crystal, space group, system, method, remark, volume [Å³/atom], lab value
Al₂O₃, #160, -2.4% [0001] uniaxial strain, PBE+D4, -, 9.0, unstrained Al2O3 (R-3c): volume 8.50 Å³/atom (diffraction)
ZrTi₆N₇, #12, (001) in-plane biaxial strain of -0.75%, GFN1-xTB (tight binding), -, 9.2, -
L10 IrMn, P4/mmm, -, MACE-MPA-0 (machine-learned potential), -, 13.7, volume 13.53 Å³/atom (diffraction)
fcc Fe, #225, -, DFT-PBE, not the ground state, 10.5, volume 11.58 Å³/atom (diffraction)